Computed values

formula & space group & system & method & remark & result & lab value \\
\hline
tetragonal YBiSbO$_4$Br & No. 139 & - & PET-OMat-S (machine-learned potential) & without LO-TO splitting & highest-frequency Γ mode without LO–TO splitting 545 cm-1 & - \\
cubic Sr$_3$PbF$_8$ & No. 221 & - & PBEsol+D3 & - & mean atomic volume 15.9 Å³ per atom & - \\
ZrTiSi4 & C2/m & -0.5% biaxial strain in the (010) plane & r²SCAN & - & mean atomic volume 15.4 Å³ per atom & - \\
orthorhombic KLaZr$_2$O$_6$ & No. 25 & at 2 GPa & GGA-PBEsol & - & cell length a 4.066 Å; b-axis length 8.256 Å; c-axis length 4.098 Å; calculated density 5.510 g/cm³; average nearest-neighbor distance 2.170 Å; shortest K–X distance (X in the first shell) 2.843 Å & - \\
orthorhombic RhAgCu$_2$ & No. 25 & - & PET-OMat-S (machine-learned potential) & - & mean atomic volume 14.1 Å³ per atom & - \\
GaAl2PAs2 & P3m1 & +2.25% biaxial strain in the (0001) plane & GGA-PBE & - & cell length a 4.093 Å; c-axis length 9.703 Å; calculated density 3.593 g/cm³; average nearest-neighbor distance 2.449 Å; shortest As–X distance (X in the first shell) 2.483 Å; maximum distance from As to its first-shell neighbors 2.498 Å & - \\
rhombohedral InGaO$_3$ & No. 155 & - & GGA-PBEsol & - & elastic stiffness coefficient c$_{33}$ 260.4 GPa; elastic stiffness coefficient c$_{44}$ 67.67 GPa; Voigt-Reuss-Hill Poisson ratio ν$_{VRH}$ 0.326; polycrystalline longitudinal elastic wave velocity v$_l$ 6.476 km s⁻¹; transverse wave speed c$_T$ in a polycrystalline solid 3.294 km s⁻¹; Debye temperature from elastic constants 491.5 K & - \\
rhombohedral BaHfO$_2$ & No. 160 & - & GGA-PBE & - & cell length a 3.705 Å; c-axis length 20.69 Å; calculated density 7.043 g/cm³; average nearest-neighbor distance 2.167 Å & - \\
monoclinic Mg$_2$GeSiN$_4$ & No. 7 & - & SevenNet-l3i5 (machine-learned potential) & - & formation energy per atom -0.91 eV per atom & - \\
SrCaHf2O6 & I-42m & - & r2SCAN+rVV10 & - & electron effective mass m* 0.79 m_e & - \\
trigonal HgMg$_3$S$_2$Se$_2$ & No. 156 & - & WC & - & mean atomic volume 25.1 Å³ per atom & - \\
simple cubic As & - & - & LDA & - & mean atomic volume 19.1 Å³ per atom & As (R-3m): volume = 21.30 Å³/atom (4 K, diffraction) \\
tetragonal SnSi$_{11}$ & No. 115 & +1% biaxial strain in the (001) plane & GFN1-xTB (tight binding) & - & mean atomic volume 22.9 Å³ per atom & - \\
rhombohedral Li$_2$VNbO$_6$ & No. 146 & on the lattice of Li2TaNbO6 & MS2 & - & computed E$_g$ (direct) 2.900 eV & - \\
hexagonal Pd$_6$GeSi$_2$ & No. 189 & - & LDA & - & DOS within ~0.2 eV of E$_F$ 0.220 states/eV per atom & - \\
Ge4Si3 & R3m & -2.4% biaxial strain in the (0001) plane & GGA-PBEsol & - & (0001) out-of-plane strain 1.024 % & - \\
BiGe$_2$SbS$_5$ & - & two-dimensional crystal & GGA-PBE & doubtful & electron affinity 4.99 eV & - \\
ZrSe2 & P-3m1 & -4.5% uniaxial strain along [11-20], other dimensions held & PBE+D3(BJ) & - & frequency of the lowest Γ-point optical mode (negative values denote imaginary frequencies) 112.7 cm-1 & - \\
ZrTiNbN3 & Imm2 & -1.5% uniaxial strain along [100] & PET-OMAD-S (machine-learned potential) & - & E$_{strain}$ 2.226 meV/atom; applied uniaxial stress (σ > 0 for tension) -4.590 GPa & - \\
rhombohedral B$_4$NPSb$_2$ & No. 160 & - & PET-OMat-S (machine-learned potential) & without LO-TO splitting & highest-frequency Γ mode without LO–TO splitting 934 cm-1 & - \\
Bi$_2$Te$_2$Se & - & two-dimensional crystal, +0.8% biaxial strain in its plane & PBE0@PBE & - & computed E$_g$ (direct) 2.224 eV & - \\
WHfO4 & Cmmm & -2.4% biaxial strain in the (001) plane & GGA-PBE & - & mean atomic volume 12.0 Å³ per atom & - \\
CrAsSe$_4$ & - & two-dimensional crystal, -3% biaxial strain in its plane & HSEsol & - & computed bandgap 0.00 eV & - \\
NaLiTi2O4 & C2/m & - & GGA-PBEsol & - & mean atomic volume 9.7 Å³ per atom & - \\